Simulation summary

| compound | space group | system | experiment | method | remark | result |
|---|---|---|---|---|---|---|
| NiLuP | F-43m | - | - | DFT (PBEsol) | - | formation energy -1.0 eV/atom |
| ordered Ga0.75Al0.25N | Cm | - | Ga0.75Al0.25N (alloy, P63mc): band gap = 3.95 eV (film, 106 nm, 300 K, spectroscopic ellipsometry) | HSE06@PBE | - | theoretical smallest direct gap 3.742 eV |
| HfVTi2O8 | Cmm2 | -0.5% biaxial strain in the (100) plane | - | DFT (PBEsol) | - | magnetic moment 0.1 μB/atom |
| Ga2InP3 | Cm | +2.25% uniaxial strain along [100] | - | DFT (PBE) | - | hole mass (harmonic mean over directions) 0.241 m_e |
| SnSrTi2O6 | P4/mmm | - | - | LDA+U | - | volume 12 Å³/atom |
| Mn2PrSrO6 | Pmn21 | - | - | PBE+U | - | formation energy -2.7 eV/atom |
| TaWCN | P4/mmm | - | - | DFT (PBEsol) | - | volume 10 Å³/atom |
| L11 CuNi | - | at 1.5 GPa | - | DFT (PBEsol) | - | change in volume -0.726 % |
| Mg2PBr | P3m1 | -2.4% biaxial strain in the (0001) plane | - | DFT (PBE) | - | lowest optical phonon at the zone centre (negative if imaginary) 71.23 cm⁻¹ |
| TiVO4 | P21/m | -1.5% biaxial strain in the (100) plane | - | DFT (PBE) | - | lattice constant a 5.981 Å; lattice constant b 3.656 Å; lattice constant c 8.886 Å; density 2.784 g/cm³; mean distance to the nearest neighbour 1.794 Å; shortest distance from V to its first shell of neighbours 1.704 Å |
| TaNbCo4 | R-3m | no spin | - | DFT-LDA | - | density of states within about 0.4 eV of the Fermi level 1.483 states/eV per atom |
| Ga2InAs3 | P3m1 | - | - | PET-MAD-S 1.6 (machine-learned potential) | - | elastic constant C44 30.52 GPa; Poisson's ratio (Hill average) 0.260; Vickers hardness (empirical estimate) 5.112 GPa; longitudinal speed of sound in a polycrystal 4.410 km/s; transverse speed of sound in a polycrystal 2.512 km/s; elastic Debye temperature 285.4 K |
| ordered In0.625Sc0.375N | P-42m | - | - | SevenNet-l3i5 (machine-learned potential) | - | formation energy -0.6 eV/atom |
| GaS | R-3m | - | GaS (P63/mmc): volume = 21.57 Å³/atom (diffraction) | DFT-LDA | - | volume 21 Å³/atom |
| In3BP2As2 | Pm | - | - | PET-OMat-S (machine-learned potential) | without LO-TO splitting | highest zone-center phonon 551 cm-1 |
| zinc-blende FeN | F-43m | - | - | DFT (r2SCAN) | without LO-TO splitting | highest zone-center phonon 646 cm-1 |
| MnScO3 | R-3c | - | - | DFT (r2SCAN) | doubtful: it includes the strain energy of another functional's geometry | formation energy -2.8 eV/atom |
| SnHfC2 | P3m1 | - | - | DFT (PBE) | - | electron effective mass 0.54 m_e |
| Ga2Sb3N4As | Imm2 | - | - | MACE-MPA-0 (machine-learned potential) | - | formation energy 0.2 eV/atom |
| NiCoFe2 | P4mm | -0.75% uniaxial strain along [100] | - | DFT (PBEsol) | - | lattice constant c 21.12 Å; density 8.864 g/cm³; mean distance to the nearest neighbour 2.464 Å; shortest distance from Fe to its first shell of neighbours 2.464 Å; longest distance from Fe to its first shell of neighbours 2.491 Å; mean transverse strain 0.192 % |
| MgCdZnO3 | Cm | +3% uniaxial strain along [001], other dimensions held | - | DFT (PBE) | - | theoretical band gap 0.8 eV |
| LaGe2TaO8 | I-4m2 | - | - | DFT (PBE) | without LO-TO splitting | highest zone-center phonon 835 cm-1 |
| ordered Sn0.2Si0.8 | R3m | +2.4% biaxial strain in the (0001) plane | - | GFN1-xTB (tight binding) | - | volume 25 Å³/atom |
| titanium | Fm-3m | - | Ti (P63/mmc): volume = 17.64 Å³/atom (diffraction) | DFT (PBE) | - | volume 17 Å³/atom |
| NiPd | C2/m | - | - | PET-OMat-S (machine-learned potential) | - | volume 13 Å³/atom |
| Bi3Sb3Se2STe6 | - | 2D sheet | - | DFT (PBE) | - | electron effective mass 0.10 m_e |
| TiMoCSn | Pmm2 | - | - | DFT (PBEsol) | - | longest distance from Mo to its first shell of neighbours 1.967 Å |
| antiperovskite AlLa3C | - | - | - | DFT (PBEsol) | - | density of states within about 0.2 eV of the Fermi level 0.793 states/eV per atom |
| NiCo4Si10 | R-3m | - | - | DFT-LDA | - | density of states within about 0.4 eV of the Fermi level 0.272 states/eV per atom |
| copper zinc tin selenide | I-42m | - | - | DFT (PBEsol) | - | lowest optical phonon at the zone centre (negative if imaginary) 54.79 cm⁻¹ |
| ordered MoS1.75Se0.25 | P3m1 | - | - | DFT (r2SCAN) | - | electron effective mass 0.63 m_e |
| bismuth monoselenide | F-43m | - | BiSe (P-3m1): density = 7.98 g/cm³ | PBE+D3(BJ) | - | density 6.341 g/cm³; mean distance to the nearest neighbour 2.904 Å; lattice constant a 6.706 Å; shortest distance from Bi to another atom 2.904 Å |